Calculated properties

- Cs3O18Sb5Zn4 in No. 150: r2SCAN+rVV10 E_f -1.70 eV per atom
- AsCHfTa2 in No. 63: DFT-r2SCAN mean atomic volume 15.1 Å3/atom
- Tl3CdF5 in C2/m: DFT-HSE06 theoretical bandgap 3.62 eV
- FeLiSe2 in No. 156: DFT-r2SCAN maximum atomic magnetic moment μ_max 3.51 μB, μ0M 0.00 T, magnetic energy difference ΔE = E_other − EFM (lowest-energy other order) -229.5 meV per magnetic atom
- Er2Te4O11 in C2/c: DFT-r2SCAN mean atomic volume 14.2 Å3/atom [experiment: volume 14.23 Å³/atom (diffraction)]
- NaBC in P63/mmc: DFT-HSE06 theoretical bandgap 1.81 eV
- BaNO3Re in No. 76: DD-r2SCANH with spin-orbit coupling theoretical bandgap 5.95 eV
- NiO3Sr in No. 62: r2SCAN+U calculated density 5.36 g/cc, formation energy ΔEcp relative to the most competing phases -49 meV/atom
- PbCrO(BO3) in Pnma: r2SCAN+U maximum atomic magnetic moment μ_max 2.39 μB, μ0M 0.00 T, magnetic energy difference ΔE = E_other − EFM (lowest-energy other order) -2 meV per magnetic atom
- GeHgS4Zn in No. 82: DFT-PBEsol E_f -0.43 eV per atom
- α-Ni2P2Th: DFT-r2SCAN magnetic moment per atom 0.00 Bohr magnetons per atom
- LaNb3O12Sm2 in No. 141: DFT-r2SCAN mean atomic volume 15.7 Å3/atom
- ordered W0.5Mo0.5F3 in No. 148: r2SCAN+U mean atomic volume 14.2 Å3/atom
- Ru3Sb3TiZr2 in No. 119: DFT-r2SCAN magnetic moment per atom 0.00 Bohr magnetons per atom
- CaCu2P2Sr in No. 164: DFT-HSE06 mean atomic volume 19.7 Å3/atom
- CsF6Sb in No. 225: G₀W₀@r2SCAN G0W0-corrected r2SCAN minimum direct band gap 11.49 eV, smallest vertical gap minus band gap by single-shot GW on r2SCAN orbitals 0.00 eV